Simulation summary

HSE predicts that WPd2Au in R-3m has a second-order elastic constant C44 of 48.58 GPa.
In the lab, CO2 (Pa-3) shows a Poisson's ratio of 0.26 (80 K). r2SCAN+D3(BJ) gives CO2 in Pa-3 a second-order elastic constant C44 of 7.07 GPa and a Poisson's ratio (Hill) of 0.284.
PET-MAD-S 1.6+D3(BJ) (machine-learned potential) predicts that Mg5S4Te2Zn in P3m1, trigonal has a second-order elastic constant C44 of 14.19 GPa, a Poisson's ratio (Hill) of 0.345, a polycrystalline longitudinal sound velocity of 4.864 km s⁻¹, a transverse acoustic velocity v_T in polycrystalline form of 2.364 km s⁻¹ and a θ_D from elastic constants of 270.6 K.
SevenNet-l3i5 (machine-learned potential) predicts that O6SiSnZn2 in R3, rhombohedral has a second-order elastic constant C44 of 88.59 GPa, a Poisson's ratio (Hill) of 0.295, a polycrystalline longitudinal sound velocity of 7.271 km s⁻¹, a transverse acoustic velocity v_T in polycrystalline form of 3.919 km s⁻¹ and a θ_D from elastic constants of 600.4 K.
PET-OMAD-S (machine-learned potential) gives Mg4Au3Pb in R-3m a second-order elastic constant C44 of 14.93 GPa, a Poisson's ratio (Hill) of 0.389, a polycrystalline longitudinal sound velocity of 2.995 km s⁻¹, a transverse acoustic velocity v_T in polycrystalline form of 1.278 km s⁻¹ and a θ_D from elastic constants of 161.2 K.
HSE predicts that intermetallic UNi2Sn in Fm-3m, cubic has a second-order elastic constant C44 of 45.07 GPa, a Poisson's ratio (Hill) of 0.329, a polycrystalline longitudinal sound velocity of 4.118 km s⁻¹, a transverse acoustic velocity v_T in polycrystalline form of 2.079 km s⁻¹ and a θ_D from elastic constants of 271.1 K.
MACE-MPA-0 (machine-learned potential) predicts that intermetallic RuNiCu3Al5 in P4mm, tetragonal has a second-order elastic constant C44 of 86.51 GPa, a Poisson's ratio (Hill) of 0.307, a polycrystalline longitudinal sound velocity of 6.132 km s⁻¹, a transverse acoustic velocity v_T in polycrystalline form of 3.238 km s⁻¹ and a θ_D from elastic constants of 458.1 K.
SevenNet-0 (machine-learned potential) predicts that the potassium zinc tin selenide K2ZnSnSe4 in I-42m, tetragonal (keeping the Tl2ZnSnSe4 lattice) has a second-order elastic constant C44 of 4.55 GPa, a Poisson's ratio (Hill) of 0.321, a polycrystalline longitudinal sound velocity of 2.581 km s⁻¹, a transverse acoustic velocity v_T in polycrystalline form of 1.326 km s⁻¹ and a θ_D from elastic constants of 144.4 K.
DFT-LDA predicts that intermetallic ScNi2Cd in Fm-3m, cubic has a second-order elastic constant C44 of 83.88 GPa and a Poisson's ratio (Hill) of 0.381.
PET-OMAD-S (machine-learned potential) predicts that Mg4Hg3Se3Te4 in R3m has a second-order elastic constant C44 of 9.31 GPa, a Poisson's ratio (Hill) of 0.377, a polycrystalline longitudinal sound velocity of 3.134 km s⁻¹, a transverse acoustic velocity v_T in polycrystalline form of 1.393 km s⁻¹ and a θ_D from elastic constants of 149.2 K.
PET-OMAD-S (machine-learned potential) gives the sodium scandium sulfide NaScS2 in P6_3/mmc, hexagonal a second-order elastic constant C44 of 20.55 GPa, a Poisson's ratio (Hill) of 0.263, a polycrystalline longitudinal sound velocity of 5.776 km s⁻¹, a transverse acoustic velocity v_T in polycrystalline form of 3.275 km s⁻¹ and a θ_D from elastic constants of 400.3 K.
EAM (force field) predicts that intermetallic FePd6Ni in P4/mmm, tetragonal has a second-order elastic constant C44 of 81.18 GPa, a Poisson's ratio (Hill) of 0.367, a polycrystalline longitudinal sound velocity of 4.874 km s⁻¹, a transverse acoustic velocity v_T in polycrystalline form of 2.235 km s⁻¹ and a θ_D from elastic constants of 311.0 K.
PET-OMat-S (machine-learned potential) predicts that F3K2LiMoO3 in R3, rhombohedral has a second-order elastic constant C44 of 12.82 GPa, a Poisson's ratio (Hill) of 0.348, a polycrystalline longitudinal sound velocity of 4.138 km s⁻¹, a transverse acoustic velocity v_T in polycrystalline form of 1.998 km s⁻¹ and a θ_D from elastic constants of 266.0 K.
MACE-MPA-0 (machine-learned potential) gives the magnesium mercury lead arsenide MgHgPb2As4 in I-4, tetragonal a second-order elastic constant C44 of 11.59 GPa, a Poisson's ratio (Hill) of 0.402, a polycrystalline longitudinal sound velocity of 2.952 km s⁻¹, a transverse acoustic velocity v_T in polycrystalline form of 1.197 km s⁻¹ and a θ_D from elastic constants of 129.3 K.
MACE-MPA-0 (machine-learned potential) gives AgPSe2 in R-3m, rhombohedral a second-order elastic constant C44 of 19.09 GPa, a Poisson's ratio (Hill) of 0.349, a polycrystalline longitudinal sound velocity of 3.809 km s⁻¹, a transverse acoustic velocity v_T in polycrystalline form of 1.836 km s⁻¹ and a θ_D from elastic constants of 224.0 K.
MACE-MPA-0 (machine-learned potential) gives the tantalum vanadium tungsten silicide TaV2W2Si10 in I4/mmm, tetragonal a second-order elastic constant C44 of 149.8 GPa, a Poisson's ratio (Hill) of 0.242, a polycrystalline longitudinal sound velocity of 7.497 km s⁻¹, a transverse acoustic velocity v_T in polycrystalline form of 4.374 km s⁻¹ and a θ_D from elastic constants of 607.4 K.
PET-MAD-S 1.6 (machine-learned potential) gives AsHgInS in R3m, rhombohedral a second-order elastic constant C44 of 17.97 GPa, a Poisson's ratio (Hill) of 0.338, a polycrystalline longitudinal sound velocity of 3.542 km s⁻¹, a transverse acoustic velocity v_T in polycrystalline form of 1.754 km s⁻¹ and a θ_D from elastic constants of 194.4 K.
PET-OMat-S (machine-learned potential) gives intermetallic Hf8Ru3Au in P4/mmm, tetragonal a second-order elastic constant C44 of 63.36 GPa, a Poisson's ratio (Hill) of 0.308, a polycrystalline longitudinal sound velocity of 4.046 km s⁻¹, a transverse acoustic velocity v_T in polycrystalline form of 2.129 km s⁻¹ and a θ_D from elastic constants of 265.1 K.
SevenNet-0 (machine-learned potential) predicts that GdCr4C4 in I4/m has a second-order elastic constant C44 of 74.72 GPa, a Poisson's ratio (Hill) of 0.330, a polycrystalline longitudinal sound velocity of 5.843 km s⁻¹, a transverse acoustic velocity v_T in polycrystalline form of 2.945 km s⁻¹ and a θ_D from elastic constants of 444.8 K.
PET-OMat-S+D3(BJ) (machine-learned potential) gives the cesium sodium vanadium selenide CsNa2VSe4 in I-42m, tetragonal a second-order elastic constant C44 of 8.70 GPa, a Poisson's ratio (Hill) of 0.325, a polycrystalline longitudinal sound velocity of 2.996 km s⁻¹, a transverse acoustic velocity v_T in polycrystalline form of 1.526 km s⁻¹ and a θ_D from elastic constants of 162.6 K.
PET-OMat-S (machine-learned potential) predicts that the vanadium palladium arsenide VPd5As in P4/mmm, tetragonal has a second-order elastic constant C44 of 70.22 GPa, a Poisson's ratio (Hill) of 0.350, a polycrystalline longitudinal sound velocity of 4.707 km s⁻¹, a transverse acoustic velocity v_T in polycrystalline form of 2.261 km s⁻¹ and a θ_D from elastic constants of 301.5 K.
GGA-PBEsol predicts that intermetallic BaCaPb in P4/nmm, tetragonal has a second-order elastic constant C44 of 12.47 GPa, a Poisson's ratio (Hill) of 0.260, a polycrystalline longitudinal sound velocity of 2.913 km s⁻¹, a transverse acoustic velocity v_T in polycrystalline form of 1.660 km s⁻¹ and a θ_D from elastic constants of 163.0 K.
SevenNet-0 (machine-learned potential) predicts that SrBi2PbO6 in R3 has a second-order elastic constant C44 of 22.68 GPa, a Poisson's ratio (Hill) of 0.391, a polycrystalline longitudinal sound velocity of 3.299 km s⁻¹, a transverse acoustic velocity v_T in polycrystalline form of 1.397 km s⁻¹ and a θ_D from elastic constants of 183.0 K.
PET-OMat-S (machine-learned potential) gives Al4C2SeSn in P-6m2, hexagonal a second-order elastic constant C44 of 21.99 GPa and a Poisson's ratio (Hill) of 0.298.
MACE-MPA-0 (machine-learned potential) predicts that Ba2Au4GaGe3 in P-4m2 has a second-order elastic constant C44 of 33.11 GPa, a Poisson's ratio (Hill) of 0.317, a polycrystalline longitudinal sound velocity of 3.292 km s⁻¹, a transverse acoustic velocity v_T in polycrystalline form of 1.704 km s⁻¹ and a θ_D from elastic constants of 198.1 K.
PET-OMAD-S (machine-learned potential) predicts that As2Ga2InSb in P3m1, trigonal has a second-order elastic constant C44 of 23.72 GPa, a Poisson's ratio (Hill) of 0.286, a Vickers hardness predicted by an empirical model of 3.988 GPa, a polycrystalline longitudinal sound velocity of 4.001 km s⁻¹, a transverse acoustic velocity v_T in polycrystalline form of 2.191 km s⁻¹ and a θ_D from elastic constants of 244.1 K.
EAM (force field) gives intermetallic AlPd2Cu in P4/mmm, tetragonal (remark: doubtful: it relaxed to a cell whose proportions differ from the given one's by over 8%) a second-order elastic constant C44 of 60.56 GPa, a Poisson's ratio (Hill) of 0.359, a polycrystalline longitudinal sound velocity of 4.761 km s⁻¹, a transverse acoustic velocity v_T in polycrystalline form of 2.232 km s⁻¹ and a θ_D from elastic constants of 306.2 K.
PET-OMat-S (machine-learned potential) gives intermetallic Ir2Co5Ni3 in P3m1, trigonal a second-order elastic constant C44 of 79.61 GPa, a Poisson's ratio (Hill) of 0.292, a polycrystalline longitudinal sound velocity of 5.332 km s⁻¹, a transverse acoustic velocity v_T in polycrystalline form of 2.887 km s⁻¹ and a θ_D from elastic constants of 420.5 K.
MACE-MPA-0 (machine-learned potential) predicts that the lithium silver aluminum selenide LiAgAl2Se4 in I-4, tetragonal (keeping the LiAgGa2Se4 lattice) has a second-order elastic constant C44 of 24.98 GPa, a Poisson's ratio (Hill) of 0.303, a polycrystalline longitudinal sound velocity of 3.927 km s⁻¹, a transverse acoustic velocity v_T in polycrystalline form of 2.087 km s⁻¹ and a θ_D from elastic constants of 237.4 K.
MACE-MPA-0 (machine-learned potential) predicts that Zr4AlN5 in R-3m has a second-order elastic constant C44 of 125.8 GPa, a Poisson's ratio (Hill) of 0.292, a polycrystalline longitudinal sound velocity of 7.621 km s⁻¹, a transverse acoustic velocity v_T in polycrystalline form of 4.127 km s⁻¹ and a θ_D from elastic constants of 605.4 K.
PET-MAD-S 1.6 (machine-learned potential) predicts that intermetallic Zr3Ir2RhAl3 in P-62m, hexagonal has a second-order elastic constant C44 of 103.0 GPa, a Poisson's ratio (Hill) of 0.351, a polycrystalline longitudinal sound velocity of 4.886 km s⁻¹, a transverse acoustic velocity v_T in polycrystalline form of 2.342 km s⁻¹ and a θ_D from elastic constants of 303.7 K.
PET-OMat-S+D3(BJ) (machine-learned potential) gives OsO4 in I-42m a second-order elastic constant C44 of 9.56 GPa and a Poisson's ratio (Hill) of 0.208.